Calculated properties

TiCoSi in Pnma, -0.8% biaxial strain in the (001) plane
functional: DFT-r2SCAN
density of states within about 0.4 eV of the Fermi level: 0.711 states/eV per atom
energy relative to the unstrained cell: 1.871 meV/atom
mean in-plane stress, positive in tension: -2.606 GPa

Rb2GeBr3Cl2I in No. 8, ordered Cm structure with 60% unlike-atom pairs
functional: DFT-PBEsol
median energy of the optical transitions: 6.527 eV

ZrTaSTe3 in No. 156
functional: rVV10
volume: 27.4 Å³ per atom

corundum-type In2S3, uniaxial strain ε = -1% along [11-20]
functional: DFT-PBEsol
hole mass (harmonic mean over directions): 0.657 m_e
energy relative to the unstrained cell: 0.547 meV/atom
uniaxial stress, positive in tension: -0.769 GPa

CuInTe2 in I-42d, +2% biaxial strain in the (001) plane
functional: DFT-HSE06
calculated smallest direct gap: 0.930 eV
experiment: unstrained CuInTe2 (chalcopyrite, I-42d): band gap 0.95 eV (298 K)

Zr2Ti2Ru3N7 in No. 160, -1.5% equibiaxial strain in (0001)
functional: DFT-HSE06
calculated band gap: 0.00 eV

Sr2CuMnO3Se in No. 129
functional: MACE-MPA-0 (machine-learned potential)
remark: without LO-TO splitting
top optical phonon: 495 cm⁻¹

Nb3CoBi in No. 11
functional: DFT-HSE06
density of states within about 0.2 eV of the Fermi level: 0.455 states/eV per atom

Li2BaSiO4 in No. 121
functional: evGW@r²SCAN
onset of strong absorption (10 per μm): 8.953 eV
reflectance at 589 nm: 5.942 %
refractive index at 589 nm: 1.645
extinction coefficient at 589 nm: 0.000
refractive index at 193 nm: 1.784
extinction coefficient at 193 nm: 0.000

Ni5GaSe2 in No. 139, -2% equibiaxial strain in (001)
functional: rVV10
volume: 14.9 Å³ per atom

trigonal Se, uniaxial strain ε = +1.5% along [11-20]
functional: vdW-DF2
remark: without LO-TO splitting
top optical phonon: 191 cm⁻¹
experiment: unstrained Se (chain-structured selenium, P3121): highest zone-centre phonon 236 cm⁻¹ (powder, Raman spectroscopy)

Cs2MoF5 in P4/mmm
functional: DFT (LDA)
remark: doubtful: it includes the strain energy of another functional's geometry
energy of formation: -2.92 eV per atom